Computed values

[r2SCAN meta-GGA] MgHg2S3 [Cmc21]: electron band mass = 0.15 m_0
[HSE06 hybrid DFT] orthorhombic Al7As4Sb3 [No. 44], neutral aluminum-on-arsenic antisite (site 2 of 2), supercell of 28 atoms: theoretical maximum bandgap in the neighbourhood of the Fermi energy = 0.699 eV, theoretical occupied-unoccupied gap = 0.000 eV [measured: Al7As4Sb3 (alloy, F-43m): band gap 1.64 eV (film, photocurrent spectrum)]
[HSE06 hybrid DFT] CdZn3Se3Te [P3m1], (11-20) surface, 4.1 Å film: mean nearest-neighbour distance = 2.439 Å, film thickness measured between the outermost atomic centers = 3.172 Å, shortest interatomic distance = 2.382 Å
[HSE06 hybrid DFT] rhombohedral BiGaO3 (11-20) surface [No. 148], thickness t = 7.8 Å: theoretical direct gap Eg,dir = 4.356 eV
[r2SCAN meta-GGA] orthorhombic Ba2SrO3 [No. 71], bromine on the oxygen site (site 2 of 2), with 6.67% bromine: theoretical maximum bandgap in the neighbourhood of the Fermi energy = 2.641 eV, theoretical occupied-unoccupied gap = 0.000 eV
[WC] trigonal ScPd2In2 (0001) surface [No. 164], thickness t = 16.4 Å (remark: doubtful: it includes the strain energy of another functional's geometry): surface energy per unit area = 1.1 J m⁻²
[r²SCAN+D3(BJ)] rhombohedral Ba2LaRuO6 [No. 148], carbon on the oxygen site, sublattice concentration 1/18 (remark: not the ground state): total magnetic moment per cell = 7 μ_B, maximum site-projected spin moment = 1.813 μ_B
[MACE-MPA-0 (machine-learned potential)] monoclinic BaScCuSe3 [No. 11], bismuth on the selenium site (next to 1 Cu and 2 Sc), sublattice concentration 1/12: substitution energy E_sub = 2.8 eV
[DFT (PBEsol)] orthorhombic W2IrRh5 [No. 38]: E_f = -0.3 eV atom⁻¹
[r2SCAN meta-GGA] tetragonal Ca4ZrPd5 (1 1 0) surface [No. 123], thickness t = 9.7 Å: mean nearest-neighbour distance = 2.835 Å, film thickness measured between the outermost atomic centers = 7.805 Å, shortest interatomic distance = 2.642 Å
[r²SCAN+D3(BJ)-ATM] orthorhombic Cd2HgTe3 (1 0 0) surface [No. 31], thickness t = 9.2 Å: ionization potential (IP) = 5.4 eV
[DFT (PBEsol)] tetragonal La2CoCuC [No. 123], silver on the copper site, sublattice concentration 1/6: DOS near EF (about ±0.4 eV) = 0.621 states/eV per atom